First-principles data

| Compound | Symmetry | System | Method | Remark | Highest phonon wavenumber at q = 0 (without LO–TO splitting) [cm-1] | lab value |
|---|---|---|---|---|---|---|
| tetragonal SnSi5 | No. 119 | - | PBEsol | without LO-TO splitting | 475 | - |
| hexagonal Sn2CuIn | No. 187 | - | PET-OMAD-S (machine-learned potential) | without LO-TO splitting | 174 | - |
| tetragonal B2AsSb | No. 115 | biaxially strained by +1.2% in the (001) plane | PBE+D4 | without LO-TO splitting | 667 | - |
| cubic YAu | No. 221 | in the ScAu lattice | PBEsol | without LO-TO splitting | 164 | - |
| hexagonal BeTiSi | No. 194 | - | LDA | without LO-TO splitting | 717 | - |
| AlAs | - | uniaxial [001] strain of +1.6% | PET-OMAD-S (machine-learned potential) | without LO-TO splitting | 349 | unstrained AlAs (zinc blende, F-43m): highest zone-centre phonon = 363 cm⁻¹ (Raman) |
| hexagonal ZrWSi2 | No. 187 | - | PET-OMat-S (machine-learned potential) | without LO-TO splitting | 445 | - |
| C49 TiSi2 | - | - | PBEsol | without LO-TO splitting | 467 | - |